Computed values

| crystal | space group | system | functional | remark | result | experimental value |
|---|---|---|---|---|---|---|
| CdSe4Sn3 | R-3m, #166 | neutral antisite Cd on the Sn sublattice (site 2 of 2), vs. pure elements, 32 atoms/cell | PET-MAD-S 1.6 (machine-learned potential) | - | ΔEf -0.39 eV | - |
| AlNbO4 | P21212 | (010) surface, 9.9 Å film | SCAN | - | conduction band minimum below the vacuum level 4.02 eV | - |
| Rh2Pt7 | P-31m | neutral Pt vacancy (next to 10 Pt and 2 Rh), 27-atom cell, Rh-rich | rev-vdW-DF2 | doubtful: it includes the strain energy of another functional's geometry | ΔEf 0.89 eV | - |
| Mn2CoGe | F-43m | - | PBEsol+DMFT | - | maximum dynamically screened moment of a d shell in the paramagnetic state 3.331 Bohr magnetons; largest instantaneous d-shell magnetic moment 3.532 Bohr magnetons | - |
| Mo2NbTe8W | Pm, #6 | Sb replacing Te (site 7 of 8), substituted fraction x = 1/32 | r²SCAN+D3(BJ)-ATM | - | near-Fermi-level density of states (DOS, window half-width ≈ 0.4 eV) 0.335 states/eV per atom | - |
| AlInS2Te | Cm, #8 | - | r²SCAN+D3(BJ)-ATM | - | conduction-band effective mass 0.27 m₀ | - |
| Ir2TaTi5 | P-4m2, #115 | neutral Ti vacancy defect (site 2 of 2), vs. pure elements, 32 atoms/cell | DFT-PBEsol | - | ΔEf 2.69 eV | - |
| InNb2Ru3 | P4/mmm, #123 | neutral antisite Ru on the In sublattice, 24-site supercell | optB86b-vdW | - | near-Fermi-level density of states (DOS, window half-width ≈ 0.4 eV) 0.925 states/eV per atom | - |
| CsICl6 | R-3m | (11-20) surface, 5.0 Å film | DFT-HSE06 | - | surface energy per unit area 0.02 J/m2 | - |
| TiS2 | I41/amd | Mo substituting for Ti, 1 in 8 | DFT-HSE06 | - | calculated E_LUMO − E_HOMO 0.000 eV | - |
| scheelite-type scandium vanadate (001) surface | - | slab thickness = 7.9 Å | DFT-HSE06 | - | calculated bandgap 4.04 eV | bulk ScVO4 (I41/amd): optical gap = 3.49 eV (77 K, lowest band of the luminescence excitation spectrum) |
| SrAgCu | P-6m2 | (11-20) surface, 11.2 Å film | DFT-HSE06 | doubtful: it includes the strain energy of another functional's geometry | surface energy per unit area 0.71 J/m2 | - |